Calculated properties

## PtAl3 in Cmcm
SevenNet-0 (machine-learned potential) results
remark: doubtful: it relaxed to a cell whose proportions differ from the given one's by over 8%
ΔE_f: -0.54 eV per atom

## SrLuAgSe3 in Cmcm
r2SCAN+D3(BJ)-ATM results
CBM effective mass: 0.61 m₀

## Al6P2AsSb3 in P3m1
optB88-vdW results
remark: doubtful: the gap is so narrow that the bands may be inverted
CBM effective mass: 0.24 m₀

## ordered Sn0.25Si0.375Ge0.375 in Pm
DFT-PBEsol results
longitudinal acoustic velocity (polycrystalline average): 5.169 km s⁻¹
transverse acoustic velocity v_T in polycrystalline form: 3.024 km s⁻¹
elastic-constant Debye temperature T_D: 344.9 K

## CoCuPd8 in Cmmm, at 6 GPa
DFT (LDA) results
density of states N(E) averaged over approximately E_F ± 0.2 eV: 1.656 states/eV per atom
spin polarization around the Fermi energy: -32.96 %
maximum spin magnetic moment on a single atom: 1.991 μ_B

## 3R beta-CuCNS
DFT-r2SCAN results
cell parameter a: 3.786 Å
unit cell dimension c: 16.38 Å
density: 2.980 g/cm^3
average nearest-neighbor distance ⟨d_NN⟩: 1.469 Å
experiment: a = 3.856, c = 16.453 Å (β, 3R, single crystal, X-ray diffraction); CuCNS (phase not stated): density 2.84 g/cm³

## BaPdZnIn in R3m
TM results
density of states N(E) averaged over approximately E_F ± 0.2 eV: 0.573 states/eV per atom
avg. Fermi velocity v_F: 4.608 10⁵ m/s

## alpha-mercury sulfide
HSE06+D3(BJ) results
calculated direct band gap: 2.182 eV
experiment: band gap 2.0 eV (α (cinnabar, hexagonal))

## CaAl2B2O7 in R32
DFT (LDA) results
remark: doubtful
hole effective mass (harmonic mean over directions): 4.245 m₀

## ordered Zn0.75Cd0.25Te in P-43m
DFT-r2SCAN results
average lattice thermal conductivity at 300 K: 8.063 W m-1 K-1
mean κ_lat of the monoisotopic crystal at T = 300 K: 8.302 W m-1 K-1

## LaYGeSe in R3m
DFT-PBEsol results
C13: 50.97 GPa
C33: 104.7 GPa
C44: 57.58 GPa
free-carrier plasma energy averaged over all directions: 1.973 eV
unscreened plasma energy in the basal plane: 2.127 eV
intraband plasma frequency ω_p (E ∥ c): 1.622 eV

## NaTiFeBiO6 in R3
DFT-r2SCAN results
remark: doubtful: two programs disagree under PBEsol
average distance from Fe to its 6 nearest neighbors: 1.937 Å

## Ir4N in Pm-3m
LAK results
calculated E_g: 0.00 eV

## Hf4GaSi in I422
optB86b-vdW results
remark: doubtful: it includes the strain energy of another functional's geometry
ΔE_f: -0.58 eV per atom

## W4Nb3Mo in Cm, +0.75% biaxial strain parallel to (001)
DFT-HSE06 results
atomic volume: 16.5 Å³ per atom

## Zn2SiO4 in I-42d, at 9 GPa
MACE-MPA-0 (machine-learned potential) results
atomic volume: 11.1 Å³ per atom
experiment: Zn2SiO4 (R-3) at ambient pressure: volume 12.52 Å³/atom (diffraction)

## Cs2SrZn2S4 in C2/m
PET-OMAD-S+D3(BJ) (machine-learned potential) results
Hill shear modulus: 21.55 GPa
isotropic Young's modulus in the Voigt–Reuss–Hill (VRH) scheme: 53.53 GPa
highest Gamma-point phonon wavenumber of the calculated cell: 326.1 cm⁻¹
Poisson's ratio (Hill): 0.242
longitudinal acoustic velocity (polycrystalline average): 3.776 km s⁻¹
transverse acoustic velocity v_T in polycrystalline form: 2.202 km s⁻¹

## Mg6AuAg in I4/mmm
PET-OMat-S (machine-learned potential) results
atomic volume: 20.1 Å³ per atom

## RbLiCdTe2 in I-4m2
DFT-PBEsol results
lowest optical phonon frequency at Γ (imaginary shown as negative): 51.29 cm⁻¹
ε_∞ (isotropic average): 6.183
average lattice thermal conductivity at 300 K: 0.780 W m-1 K-1
phonon thermal conductivity κ_ph in the plane normal to c at 300 K: 0.928 W m-1 K-1
κ_L along the c axis at 300 K: 0.483 W m-1 K-1
mean κ_lat of the monoisotopic crystal at T = 300 K: 0.791 W m-1 K-1

## Zn3Si in Cmmm
BEEF-vdW results
remark: without LO-TO splitting
maximum zone-center phonon frequency (no LO-TO splitting): 206 cm⁻¹

## ordered SrTe0.25Se0.75 in P4/mmm
r2SCAN+D3(BJ) results
atomic volume: 32.1 Å³ per atom

## Cs2InGaSe4 in C2
DFT (LDA) results
ΔE_f: -0.93 eV per atom

## ZrAgGa2 in P4/mmm, at 4.5 GPa
PET-OMAD-S (machine-learned potential) results
atomic volume: 16.4 Å³ per atom

## Al3GaP2Sb2 in C2
DFT-PBEsol results
Vickers hardness (empirical model): 5.618 GPa
longitudinal acoustic velocity (polycrystalline average): 5.486 km s⁻¹
transverse acoustic velocity v_T in polycrystalline form: 3.087 km s⁻¹
elastic-constant Debye temperature T_D: 353.3 K

## HfNi2Si2 in I4/mmm
DFT-PBEsol results
phonon-limited basal-plane resistivity at 300 K: 15.23 uOhm cm
c-axis electron-phonon resistivity at 300 K: 8.447 uOhm cm
EPC constant λ: 0.290
electronic mean free path at T = 300 K: 8.778 nm

## NiGe3Se2Te2 in Cm
HISS results
remark: doubtful: it relaxed to a cell whose proportions differ from the given one's by over 8%
atomic volume: 25.0 Å³ per atom

## IrRuNi2Si2 in P4mm
PBEsol+SOC results
magnetic moment: 0.04 μB/atom

## LuSi2 in I41/amd
DFT-HSE06 results
calculated E_g: 0.00 eV

## La2PtPdP2 in P-6m2, -2% biaxial strain in the (0001) plane
DFT-r2SCAN results
remark: doubtful
E_strained − E_unstrained: 14.18 meV per atom

## Ca2HFCl2 in P-4m2
DFT-HSE06 results
CBM effective mass: 0.56 m₀

## PbTi2SnO6 in Amm2
OFR2 results
ΔE_f: -2.42 eV per atom

## Cs2K2ZnP2 in R-3m, +0.75% biaxial strain parallel to (11-20)
DFT-HSE06 results
calculated direct band gap: 1.851 eV